Simulation summary

With r²SCAN, we obtain for a neutral Ba vacancy (site 4 of 4) in Ba7Sb4O (space group C2/m) (36-atom cell) a mean outward shift of the defect site's first shell of neighbours of 0.395 Å and a largest shift of a host atom of 0.733 Å.
Calculations on the (10-10) surface of PdNiSn2 (space group P-3m1) (10.4 Å film) with GGA-PBEsol yield a work function of 4.36 eV.
In the lab, Bi2OS2 (tetragonal layered, CeOBiS2 type, P4/nmm) shows a band gap of 0.99 eV (powder, diffuse reflectance). With mBEEF, we obtain for Bi2OS2 (space group Cmc2_1) a theoretical widest gap near the Fermi level of 1.712 eV and a theoretical gap between filled and empty levels of 1.712 eV.
With HSE06, we obtain for a lead substitutional on zinc (Pb_Zn) in kesterite-type Cu2ZnSnS4 (1-in-4 replacement) a theoretical widest gap near the Fermi level of 1.066 eV and a theoretical gap between filled and empty levels of 1.066 eV.